Calculated properties

Stillinger-Weber (force field) gives wurtzite HgS a volume per atom of 25 A^3/atom. Measurements on HgS (F-43m) find a volume of 25.05 Å³/atom (diffraction).
HSE06+D3(BJ) predicts that C7H3F2N (No. 11) has a me* of 2.39 m_e.
SCAN+rVV10 gives SrMnWO6 (No. 149) a directionally averaged hole effective mass (harmonic mean) of 1.933 m_e and a highest spin magnetic moment among all atomic sites of 2.728 μ_B.
MACE-MPA-0 (machine-learned potential) predicts that Ti2RuNiAs2 (I-42d) has an E_form of -0.6 eV atom⁻¹.